Formula; Symmetry; System; Functional; Remark; Result; experiment
GeBi₂SeTe₃; -; 2D sheet; DFT-HSE06; -; calculated bandgap energy 0.99 eV; -
cubic VGe₃; Pm3̄n; -; DFT-r2SCAN; -; "mean density of states in a window of roughly ±0.2 eV centred on E_F 0.462 states/eV per atom; highest spin moment of any atom 1.803 Bohr magnetons"; -
CaRh2O4; Fd-3m; +1.5% shear strain between [001] and [110]; DFT-PBE; -; "E(ε) − E(0) 0.514 meV per atom; shear stress τ 0.894 GPa"; -
orthorhombic Zn₂NBr; Pnma; (100)-plane biaxial strain: -1.2%; DFT-PBE; -; "length of lattice vector a 6.337 Å; lattice parameter b 6.097 Å; cell parameter along the c axis 7.680 Å; ρ_calc 5.029 g/cm³; ⟨d_NN⟩ 2.078 Å; min. N–1NN distance 1.882 Å"; -
MgI₂; -; 2D sheet; DFT-PBE; -; valence band maximum below the vacuum level 6.47 eV; -
GeSSe; -; 2D sheet, isotropic in-plane strain of -2%; DFT-PBEsol; doubtful; work function 5.61 eV; -
hexagonal TaTe₂; P6₃/mmc; -; DFT (LDA); -; average volume per atom 25.6 Å^3/atom; TaTe2 (C2/m): volume = 26.32 Å³/atom (diffraction)
orthorhombic ScBN₂; Pmmn; in the AlBN₂ lattice; DFT (LDA); doubtful: the gap is so narrow that the bands may be inverted; electron effective mass 0.64 m₀; -
hexagonal NaBeAs; P6₃/mmc; -; DFT (LDA); -; E_form -0.40 eV per atom; -
Li2CdPb; Fm-3m; -; MACE-MPA-0 (machine-learned potential); -; wavenumber of the lowest-lying optical phonon at the Brillouin zone centre (negative if imaginary) 62.41 cm^-1; -
BaPbHf2O6; P4/mmm; -2.4% biaxial strain in the (001) plane; DFT-r2SCAN; -; calculated minimum direct band gap 4.089 eV; -
monoclinic AlB₂N₂As; Cm; -; DFT (LDA); -; E_form -0.56 eV per atom; -